[BLYP] tetragonal W2Mo (space group I4/mmm, tetragonal), (001) surface, 14.2 Å slab: calculated energy gap = 0.0 eV
[vdW-DF-cx] rhombohedral Ni3Au3Sn2 (space group R-3m, rhombohedral), zinc atom occupying a gold lattice site (8-fold site), 16.7% Zn-doped: N(E) within ~0.4 eV of EF = 0.471 states/eV per atom
[DFT-LDA] monoclinic VSnS2Se2 (space group Pm, monoclinic), atomically thin sheet, 2-layer (remark: doubtful): work function = 5.8 eV
[SevenNet-0 (machine-learned potential)] orthorhombic InBAl2P4 (space group Pmm2, orthorhombic): atomic volume = 19 Å3/atom
[SevenNet-l3i5 (machine-learned potential)] monoclinic ordered BeZn3S3Te0.5Se0.5 (space group Pm, monoclinic): ΔHf = -0.7 eV/atom
[DFT (PBEsol)] rock salt ScN (space group Fm-3m, cubic), (001) surface, 6.7 Å slab: ionisation energy = 3.5 eV
[DFT (PBE)] orthorhombic TiTaAl6 (space group Cmmm, orthorhombic), neutral vacancy on the aluminum sublattice (site 2 of 3), 32-atom supercell, referenced to the pure elements (remark: doubtful: it includes the strain energy of another functional's geometry): ΔEf = 2.6 eV
[DFT (PBEsol)] cubic CsLiMoO4 (space group F-43m, cubic), lead atom occupying a lithium lattice site, substitution level 1/4: a = 8.791 Å, ⟨dNN⟩ (dopant site, 4-fold coordination) = 2.315 Å, change in average atomic volume = 14.39 %
[PBE+D3(BJ)] monoclinic In2GaSe2S (space group Cm, monoclinic), atomically thin sheet, 2-layer (remark: doubtful): E_vac − E_CBM = 4.4 eV
[optB88-vdW] orthorhombic Nb3HfO8 (space group Immm, orthorhombic), nitrogen atom occupying an oxygen lattice site (site 3 of 5), substitution level 1/16 (remark: doubtful: it includes the strain energy of another functional's geometry): energy of substitution = 2.7 eV
[DFT (PBEsol)] trigonal BaSi2: atomic volume = 25 Å3/atom; vs experiment: volume 25.20 Å³/atom (diffraction)
[DFT (PBEsol)] rhombohedral BiSb (space group R3m, rhombohedral), (11-20) surface, 8.8 Å slab (remark: doubtful: it includes the strain energy of another functional's geometry): surface energy = 0.4 J m-2
[vdW-DF-cx] orthorhombic CoPtNi (space group Imm2, orthorhombic), (010) surface, 5.4 Å slab: N(E) within ~0.2 eV of EF = 1.431 states/eV per atom, spin polarisation of the electronic states near the Fermi level = -66.68 %, maximum local spin moment = 1.934 μ_B
[DFT-LDA] orthorhombic ScFeRh (space group Imma, orthorhombic): net magnetic moment μ = 0.7 Bohr magnetons per atom
[DFT (PBEsol)] MgCu2-type ZrFe2, neutral zirconium antisite on the iron site, in the zirconium-rich limit, using a cell of 24 atoms: ΔEf = 0.9 eV
[MEAM (force field)] tetragonal Fe2CoNi (space group P4/mmm, tetragonal): atomic volume = 12 Å3/atom
[WC] monoclinic Pd5Cu2 (space group C2/m, monoclinic): N(E) within ~0.2 eV of EF = 1.275 states/eV per atom
[PBEsol+D3(BJ)] GaSe, atomically thin sheet: ionisation energy = 5.7 eV
[revPBE+D3(BJ)] monoclinic RbBSe3 (space group P2_1/c, monoclinic), (010) surface, 12.3 Å slab (remark: doubtful: it includes the strain energy of another functional's geometry): surface energy = 0.3 J m-2
[PBE0@PBE] triclinic BiSbAs2O10 (space group P-1, triclinic), neutral vacancy on the oxygen sublattice (site 2 of 5), supercell size: 28 atoms: calculated occupied-unoccupied gap = 2.274 eV
[HSE06@PBE] fluorite CdF2 (space group Fm-3m, cubic), (111) surface, 15.8 Å slab: calculated minimum vertical band gap = 5.328 eV; vs experiment: bulk CdF2 (Fm-3m): smallest direct gap 8.4 eV
[CHGNet 0.3.0 (machine-learned potential)] cotunnite-type PbF2: atomic volume = 17 Å3/atom; vs experiment: volume 16.01 Å³/atom (diffraction)
[MACE-MPA-0 (machine-learned potential)] tetragonal Zr3SnO8 (space group I-42m, tetragonal): atomic volume = 12 Å3/atom
[DFT (PBEsol)] tetragonal Bi2O2Se (space group I4/mmm, tetragonal), (101) surface, 11.1 Å slab: ionisation energy = 4.6 eV; vs experiment: Bi2O2Se (I4/mmm): ionisation energy 5.1 eV (n-type, valence band level)
[DFT (r2SCAN)] tetragonal LaFeSi (space group P4/nmm, tetragonal), neutral vacancy on the lanthanum sublattice, supercell size: 24 atoms: N(E) within ~0.4 eV of EF = 0.772 states/eV per atom
[DFT (PBE)] tetragonal HfZrTiN3 (space group I4mm, tetragonal): N(E) within ~0.4 eV of EF = 0.364 states/eV per atom
[DFT (PBEsol)] IrCoAl2, (110) film, about 8 Å thick, with Ti for the outermost Al: N(E) within ~0.2 eV of EF = 0.781 states/eV per atom
[DFT (PBE)] PbFI, sheet, under +1.5% of biaxial strain in its plane: calculated largest energy gap near the Fermi level = 2.280 eV, calculated occupied-unoccupied gap = 2.280 eV
[DFT (PBE)] orthorhombic IrNiSi2 (space group Pmc2_1, orthorhombic), (010) surface, 6.0 Å slab: calculated energy gap = 0.0 eV
[DFT (PBEsol)] orthorhombic SrPtIn2 (space group Cmcm, orthorhombic), (001) surface, 12.0 Å slab (remark: doubtful: it includes the strain energy of another functional's geometry): surface energy = 1.1 J m-2
[DFT (PBE)] TeO2 (space group P43212), neutral O vacancy, 24-atom cell, Te-rich: ΔEf = 1.0 eV
[DFT (PBE)] rhombohedral ordered Hf0.4Ti0.6N (space group R-3m, rhombohedral): N(E) within ~0.4 eV of EF = 0.391 states/eV per atom